crystal, space group, system, measured, method, remark, result
Mg3Y2Cu2, No. 65, -, -, rev-vdW-DF2, -, DOS within ~0.4 eV of EF 0.686 states/eV per atom
Ni2Sn3, P63/mmc, "neutral Sn vacancy (10-fold site), 30-atom cell", -, GGA-PBEsol, -, DOS within ~0.4 eV of EF 0.439 states/eV per atom
Ti4InN2S, P-6m2, "Cd substituting for In, 1 in 4", -, LDA, -, DOS within ~0.4 eV of EF 0.483 states/eV per atom
VAu6Ag, No. 123, "neutral v(Au) defect (next to 4 Ag and 8 Au), 32-atom simulation cell", -, GGA-PBEsol, -, DOS within ~0.4 eV of EF 0.717 states/eV per atom; total spin moment per cell 0.000 Bohr magnetons; maximum local spin moment 2.450 Bohr magnetons
TiAg2Al9, No. 123, "neutral V(Ag) defect, 48-atom simulation cell", -, r2SCAN+D3(BJ), -, DOS within ~0.4 eV of EF 0.387 states/eV per atom
SrPtZn, No. 187, "In(Zn) defect, 1 of 8 replaced", -, GGA-PBEsol, -, DOS within ~0.4 eV of EF 0.421 states/eV per atom
ordered TaW1.5Mo0.5N3, No. 156, "neutral V(Mo) defect, 48-atom simulation cell", -, rMS-RPBEl, -, DOS within ~0.4 eV of EF 0.478 states/eV per atom
ordered ZrCuGe0.5Si0.5Sb, No. 115, "neutral Cu(Zr) defect, 32-atom simulation cell", -, HISS, -, DOS within ~0.4 eV of EF 0.242 states/eV per atom
La3Rh9B2Ge, P-3m1, "C substituting for B, 25% C", -, GGA-PBEsol, -, DOS within ~0.4 eV of EF 0.506 states/eV per atom
La4CuZn, No. 123, -, -, optB88-vdW, -, DOS within ~0.4 eV of EF 1.317 states/eV per atom
YCuAs2, No. 12, -, -, GGA-PBEsol, -, DOS within ~0.4 eV of EF 0.209 states/eV per atom
K3HfTa2O9, No. 164, -, -, optB88-vdW, -, DOS within ~0.4 eV of EF 0.382 states/eV per atom
Y4SbBi3, No. 13, "neutral V(Bi) defect (site 1 of 3), 32-atom simulation cell", -, LDA, "doubtful: the average over energy may be far from the value at the Fermi level itself, and can even change the other way", DOS within ~0.4 eV of EF 0.279 states/eV per atom
SrZn3, Pmmn, "Mg substituting for Zn (site 1 of 2), 16.7% Mg", -, AM05, -, DOS within ~0.4 eV of EF 0.531 states/eV per atom
ordered Zr0.2Ti0.8Se2, No. 164, "neutral V(Ti) defect (site 2 of 2), 45-atom simulation cell", -, HSEsol, -, DOS within ~0.4 eV of EF 0.212 states/eV per atom
ordered GaP0.5As0.5, No. 2, -, -, HSE, -, DOS within ~0.4 eV of EF 0.303 states/eV per atom
ordered PtS0.25Se1.5Te0.25, No. 1, "Sb(S) defect, 1 of 4 replaced", -, optB88-vdW, -, DOS within ~0.4 eV of EF 0.255 states/eV per atom
VMo4, R-3m, "Nb substituting for V, 1 in 7", -, GGA-PBEsol, -, DOS within ~0.4 eV of EF 0.565 states/eV per atom
TiTa3Nb2C3, P3m1, -, -, GGA-PBEsol, -, DOS within ~0.4 eV of EF 0.538 states/eV per atom
Pd4Cu, No. 139, "Ag(Cu) defect, 1 of 5 replaced", -, r²SCAN, -, DOS within ~0.4 eV of EF 1.403 states/eV per atom
CaPd2Ag4, No. 139, "neutral Ag(i) defect, 28-atom simulation cell", -, HSE, -, DOS within ~0.4 eV of EF 0.267 states/eV per atom
Co2NiCuAl4, No. 38, "neutral N(i) defect, 32-atom simulation cell", -, SG4, -, DOS within ~0.4 eV of EF 0.490 states/eV per atom
L10 iron platinum, No. 123, -, "ordered moment = 2.8 μB (for Fe, by neutron diffraction, on a bulk sample)", r²SCAN, -, DOS within ~0.4 eV of EF 0.608 states/eV per atom; spin polarization P close to the Fermi level -54.94 %; maximum local spin moment 3.281 Bohr magnetons
BaIrRhO6, No. 149, -, -, LAK, -, DOS within ~0.4 eV of EF 0.501 states/eV per atom
La2FeAlC, No. 123, -, -, GGA-PBEsol, -, DOS within ~0.4 eV of EF 0.710 states/eV per atom; spin polarization P close to the Fermi level -1.24 %; G_Hill 41.10 GPa; Hill Young's modulus EH 106.8 GPa; elastic stiffness coefficient c11 169.3 GPa; elastic stiffness coefficient c12 28.79 GPa
TiAl3, I4/mmm, "Mg substituting for Ti (site 1 of 2), 25% Mg", -, vdW-DF-cx, -, DOS within ~0.4 eV of EF 0.440 states/eV per atom
TiMoC, No. 109, -, -, r²SCAN, -, DOS within ~0.4 eV of EF 0.613 states/eV per atom
SnGe11, C222, "neutral Ge vacancy (site 2 of 5), 24-atom cell", -, HSE, -, DOS within ~0.4 eV of EF 0.153 states/eV per atom
Mg2Y3, No. 123, "neutral Y(i) defect, 40-atom simulation cell", -, MS0, -, DOS within ~0.4 eV of EF 1.074 states/eV per atom
ordered MoVS3.5Te0.5, No. 156, "neutral v(Mo) defect (6-fold site), 36-atom simulation cell", -, rVV10, -, DOS within ~0.4 eV of EF 0.463 states/eV per atom; spin polarization P close to the Fermi level -20.06 %; total spin moment per cell 5.166 Bohr magnetons; maximum local spin moment 0.839 Bohr magnetons
Y8GeAs3Te4, No. 166, "Se(Te) defect (site 1 of 2), 1 of 8 replaced", -, r²SCAN, -, DOS within ~0.4 eV of EF 0.321 states/eV per atom
Mg2PtPd, No. 65, "neutral V(Mg) defect, 32-atom simulation cell", -, TASK, -, DOS within ~0.4 eV of EF 0.212 states/eV per atom